Formula & Space group & System & Theory & Result & observed \\
\hline
Ag$_{2}$Al & C2/c & (001)-oriented surface, thickness t = 9.2 Å & DFT-PBEsol & DOS near E$_{F}$ (about ±0.2 eV) 0.357 states/eV per atom & - \\
Y$_{2}$ScZr$_{3}$N$_{6}$ & C2/m & (010)-oriented surface, thickness t = 4.9 Å & HISS+SOC & calculated band gap E$_{g}$ 0.00 eV & - \\
LaMoN$_{2}$ & P4/mmm & - & DFT-HSE06 & volume 14.2 Å³ per atom & - \\
TaPt2Se3Te3 & Cm & (010) surface, 7.7 Å film & SOGGA & IP 5.00 eV & - \\
ScAuAg & P4/mmm & - & r²SCAN+SOC & calculated band gap E$_{g}$ 0.00 eV & - \\
delafossite LaCuO2 & R-3m & - & DFT-r2SCAN & volume 18.1 Å³ per atom & volume 18.10 Å³/atom (diffraction) \\
Ba$_{4}$PtP & C2/c & (001)-oriented surface, thickness t = 6.3 Å & DFT-PBEsol & DOS near E$_{F}$ (about ±0.2 eV) 0.894 states/eV per atom & - \\
Li$_{3}$Tl & Fm$\bar{3}$m & neutral vacant Li site (Vac$_\text{Li}$) (next to 4 Li and 4 Tl), 32-atom supercell, Li-rich conditions & DFT-PBEsol & formation energy E$_{f}$ 0.99 eV & - \\
TbAg2Si2 & I4/mmm, no. 139 & - & DFT-r2SCAN & DOS near E$_{F}$ (about ±0.4 eV) 0.806 states/eV per atom; spin polarization near E$_{F}$ -71.86 %; maximum site-projected spin moment 5.989 μB & - \\
ordered HfTa$_{0.25}$Nb$_{0.75}$N$_{2}$ & Pm & Zr-for-Hf substitution (Zr$_\text{Hf}$) (site 3 of 4), sublattice concentration 1/8 & DFT-r2SCAN & energy of substitution -0.05 eV & - \\
Ni$_{6}$Zn$_{2}$Ge & P$\bar{6}$2m & - & DFT-HSE06 & DOS near E$_{F}$ (about ±0.4 eV) 0.443 states/eV per atom & - \\
Ca$_{6}$Mg$_{3}$Cu$_{10}$Au$_{2}$Ga$_{9}$ & C2 & middle one of the dopant pairs & DFT-PBEsol & DOS near E$_{F}$ (about ±0.4 eV) 0.464 states/eV per atom; energy change ΔE on forming the pair from isolated defects 0.025 eV & - \\